{"formula": "LiC2S2", "sg": "#12", "xc": "DFT (r2SCAN)", "reciprocal of the direction-averaged inverse hole effective mass [m_e]": 0.820}
{"formula": "Pb5CdSeTe5", "sg": "#156", "case": "lattice fixed to that of Pb5ZnSeTe5", "xc": "TASK", "conduction-band effective mass [m_e]": 0.19}
{"formula": "Ca3In", "sg": "#63", "xc": "DFT (r2SCAN)", "density [g cm⁻³]": 2.689, "mean nearest-neighbour (NN) spacing [Å]": 3.288, "unit-cell parameter a [Å]": 4.083, "b-axis lattice constant [Å]": 13.71, "unit-cell parameter c [Å]": 10.37, "mean In-site bond distance (CN = 8) [Å]": 3.329}
{"formula": "C10H2CuF12O4", "sg": "#2", "case": "under 3 GPa", "xc": "r²SCAN+D3(BJ)", "maximum spin magnetic moment on a single atom [μ_B]": 0.660}
{"formula": "Ta5Co4Mo", "sg": "#123", "xc": "r²SCAN+rVV10", "density of electronic states g(E) within roughly 0.2 eV on either side of the Fermi level [states/eV per atom]": 1.030}
{"formula": "Zr3GeO8", "sg": "#121", "case": "uniaxially strained by -1.6% along [001]", "observed": "unstrained Zr3GeO8 (I-42m): volume 10.91 Å³/atom (diffraction)", "xc": "DFT (r2SCAN)", "mean atomic volume [Å3/atom]": 10.9}
{"formula": "Au12Zn3Sn", "sg": "P4/mmm", "xc": "OFR2", "density of electronic states g(E) within roughly 0.4 eV on either side of the Fermi level [states/eV per atom]": 0.331}
{"formula": "TbNiC2", "sg": "#38", "xc": "DFT (PBEsol)", "formation energy [eV per atom]": -0.39}
{"formula": "Au6InSn2", "sg": "#12", "case": "applied [100]–[010] shear of +2.25%", "xc": "DFT (PBEsol)", "density of electronic states g(E) within roughly 0.2 eV on either side of the Fermi level [states/eV per atom]": 0.355, "strain-induced change in total energy [meV atom⁻¹]": 0.836, "shearing stress [GPa]": 0.592}
{"formula": "La2Pd3CuGa4", "sg": "#115", "case": "uniaxially strained by -2.4% along [100]", "xc": "DFT (r2SCAN)", "unit-cell parameter c [Å]": 10.16, "density [g cm⁻³]": 8.107, "mean nearest-neighbour (NN) spacing [Å]": 2.665, "minimum distance from Cu to its nearest neighbors [Å]": 2.487, "longest Cu bond length in the first coordination shell [Å]": 2.519, "⟨ε⊥⟩ [%]": 0.888}
{"formula": "CsAgPtF6", "sg": "P312", "case": "on the lattice of RbAgPtF6", "xc": "DFT (r2SCAN)", "mean nearest-neighbour (NN) spacing [Å]": 2.099, "mean Cs-site bond distance (CN = 6) [Å]": 2.821}
{"formula": "ScPdSn", "sg": "#189", "case": "uniaxially strained by +1% along [0001]", "xc": "DFT (r2SCAN)", "density of electronic states g(E) within roughly 0.2 eV on either side of the Fermi level [states/eV per atom]": 0.314, "strain-induced change in total energy [meV atom⁻¹]": 0.403, "uniaxial stress (tension positive) [GPa]": 0.639}